Calculated properties

| crystal | symmetry | case | functional | remark | result | experimental value |
|---|---|---|---|---|---|---|
| Ba4YBi2TaO12 | P2/m | gap: G0W0 | the Bethe-Salpeter equation (on r2SCAN's bands) | - | BSE binding energy of the lowest singlet exciton 0.450 eV; energy spacing from the lowest singlet (S1) to the first bright excitonic state 0.000 meV; offset above S1 of the lowest singlet exciton that is not optically dark 0.000 meV; total oscillator strength f_tot of the first bright exciton 1.46 per nm³; oscillator strength of the first bright exciton along its strongest polarization direction 4.4 per nm³; ΔEST 93.9 meV | - |
| BS | P63/mmc | - | HSE06+D3 | - | heat of formation -0.50 eV atom⁻¹ | - |
| NiTa2O6 | Pbcn | - | r2SCANh | - | maximum local moment m_max 1.70 μ_B; spontaneous magnetization 0.00 T; energetic preference for ferromagnetism over the lowest-lying alternative ordering -5 meV per magnetic atom | NiTa2O6 (P42/mnm): ordered moment 1.93 μB (for Ni, at 2 K, by neutron diffraction, on a powder) |
| Sc2SnS5 | C2/m | - | r²SCAN | - | theoretical band gap Eg 1.38 eV | - |
| Zr4RhN2 | I4/mmm | - | GGA-PBEsol | - | net magnetization 0.00 μB per atom | - |
| SrMg3Zn2 | P6/mmm | - | r²SCAN | - | minimum over directions of the phonon-limited resistivity ρ at 300 K (r2SCAN, with SOC correction if any) 14.71 uOhm cm | - |
| Mo3B4 | Immm | (101) surface | GGA-PBEsol | - | surface energy 2.44 J m⁻² | - |
| zinc-blende Ge0.5Si0.5 | - | - | HSE06+D3 | - | net magnetization 0.00 μB per atom | - |
| MgPd2Sn | Fm-3m | - | r²SCAN | - | G 41 GPa; modulus of elasticity 112 GPa | - |
| ordered Mg0.5Cd0.5S | R3m | - | HSE06+D3 | - | V/N 20.7 Å^3/atom | - |
| SnSF | P213 | - | r²SCAN | - | mean imaginary relative permittivity ε″ due to interband transitions in the 800–2500 nm range 10.1; mean absorption cross section per unit volume of a small sphere in water at wavelengths from 700 to 1350 nm 13.1 μm² per μm³; mean absorption cross section per unit volume of a small sphere in water at wavelengths from 400 to 700 nm 1.9 μm² per μm³ | - |
| Pt4Zn3Ga | Pmmm | - | optB86b-vdW | - | heat of formation -0.56 eV atom⁻¹ | - |
| NaCuO2 | Cmcm | - | r2SCAN+U | - | heat of formation -1.12 eV atom⁻¹ | - |
| HfNbONS2 | P21 | - | G0W0@r2SCAN (with r2SCAN's spin-orbit coupling added) | - | theoretical min. direct gap (G0W0, incl. SOC) 2.54 eV; theoretical minimum direct gap minus fundamental gap from G0W0 with spin-orbit coupling 0.14 eV | - |
| SrFe2O4 | Cmc21 | (110) surface | r²SCAN | may be polar | surface energy 1.12 J m⁻² | - |
| LiYMgF6 | P312 | - | r²SCAN | - | ρ 3.61 g/cm3; formation energy with respect to competing phases 40 meV atom⁻¹; E_coh 5.35 eV atom⁻¹ | - |